{"compound": "Ga2Ge7", "space_group": "Pmma, No. 51", "method": "r²SCAN", "formation energy from the elements [eV atom⁻¹]": 0.04}
{"compound": "YScMnNiIr", "space_group": "C2, No. 5", "method": "r²SCAN", "formation energy from the elements [eV atom⁻¹]": -0.57}
{"compound": "Zr3CoZn", "space_group": "P4/mmm, No. 123", "method": "r²SCAN", "theoretical density [g/cc]": 7.07, "decomposition energy ΔEd (compound minus competing phases) [meV/atom]": 14, "atomisation energy per atom [eV atom⁻¹]": 4.90, "Fermi-level density of states [per eV per atom]": 0.60}
{"compound": "Li6TiSi", "space_group": "P4/nmm, No. 129", "method": "r²SCAN", "magnetic moment per atom [μB per atom]": 0.00}
{"compound": "zirconia", "space_group": "I4/mmm, No. 139", "system": "(110) face", "method": "r²SCAN", "surface energy γ [J m-2]": 0.58, "observed": "ZrO2 (amorphous): mean surface energy = 0.5 J/m² (surface in air, drop solution calorimetry)"}
{"compound": "Pb4Zr3TiO12", "space_group": "I4mm", "method": "derived from DFT (r2SCAN)", "r²SCAN bandgap before the G₀W₀ correction [eV]": 2.71}
{"compound": "BaV3Au", "space_group": "P4/nmm", "method": "r²SCAN", "atomic volume [Å³/atom]": 22.2}
{"compound": "Lu2Fe3Ru", "space_group": "P63/mmc, No. 194", "system": "double counting: fixed, kelvin: 600", "method": "PBEsol+DMFT at 600 K with a fixed double counting", "spectral weight on magnetic ions normalised to the total at the poorer edge of the DMFT energy gap, assigned 0 if there is no gap or a broad band sets it [%]": 0.00}
{"compound": "CuNiFeKrS4", "space_group": "P-1, No. 2", "method": "r2SCAN+rVV10", "remark": "the magnetic order is undecided", "magnetic moment per atom [μB per atom]": 0.07}
{"compound": "Y2Cr2S5", "space_group": "Pca21, No. 29", "method": "r2SCAN+rVV10", "theoretical density [g/cc]": 4.12, "decomposition energy ΔEd (compound minus competing phases) [meV/atom]": 31, "atomisation energy per atom [eV atom⁻¹]": 5.23}
{"compound": "LaHfO", "space_group": "Pbcm, No. 57", "method": "r²SCAN", "magnetic moment per atom [μB per atom]": 0.00}
{"compound": "Nb3Cu", "space_group": "Pm-3n, No. 223", "method": "r²SCAN", "shear modulus G [GPa]": 71, "elastic modulus [GPa]": 188}
{"compound": "Nb3N", "space_group": "C2221", "method": "r²SCAN", "B0 [GPa]": 225}
{"compound": "CsCu2F6", "space_group": "I41/amd, No. 141", "system": "(103) face", "method": "r2SCAN+rVV10", "surface energy γ [J m-2]": 0.63}
{"compound": "PtTiF4", "space_group": "P4/nmm, No. 129", "method": "r2SCAN+U", "theoretical density [g/cc]": 5.49, "decomposition energy ΔEd (compound minus competing phases) [meV/atom]": 350, "Fermi-level density of states [per eV per atom]": 0.28}
{"compound": "Mg2FeScMo2O8", "space_group": "Pmma, No. 51", "method": "r2SCAN+U", "energy lowering from the most stable collinear to a spiral spin structure [meV per magnetic atom]": 0.7, "spin-spiral rotation angle per unit length [° per nm]": 98, "spin-spiral period [Å]": 37, "departure from collinearity between the closest mutually rotated neighbouring moments in the spiral [degrees]": 57}
{"compound": "DyZr3N2", "space_group": "R-3m, No. 166", "method": "r²SCAN", "remark": "4f moments left out", "magnetic moment per atom [μB per atom]": 0.00}
{"compound": "LiScTe2", "space_group": "P-3m1", "method": "r2SCAN+rVV10", "formation energy from the elements [eV atom⁻¹]": -1.40}
{"compound": "SrCu4O3", "space_group": "I-4, No. 82", "method": "r²SCAN", "atomic volume [Å³/atom]": 15.1}
{"compound": "ErFeZn2", "space_group": "P-3m1, No. 164", "method": "r²SCAN", "formation energy from the elements [eV atom⁻¹]": -0.26}
{"compound": "BaFe2TeO6", "space_group": "Cmc21, No. 36", "method": "r²SCAN", "theoretical density [g/cc]": 5.94, "decomposition energy ΔEd (compound minus competing phases) [meV/atom]": 71, "atomisation energy per atom [eV atom⁻¹]": 4.89}
{"compound": "magnesium selenide", "space_group": "P42/mmc, No. 131", "method": "r²SCAN", "formation energy from the elements [eV atom⁻¹]": -1.23, "observed": "MgSe (phase not stated): formation enthalpy = -65.2 kcal/mol (298 K)"}
{"compound": "Co5Al2Te3", "space_group": "P4/mmm", "method": "r2SCAN+rVV10", "theoretical density [g/cc]": 6.67, "decomposition energy ΔEd (compound minus competing phases) [meV/atom]": 215, "atomisation energy per atom [eV atom⁻¹]": 4.08, "Fermi-level density of states [per eV per atom]": 0.39}
{"compound": "triuranium silicide", "space_group": "Immm, No. 71", "system": "non-spin-polarized", "method": "r²SCAN", "formation energy from the elements [eV atom⁻¹]": -0.17, "observed": "U3Si (I4/mcm): formation enthalpy = -105 kJ/mol (at 298 K, by calorimetry)"}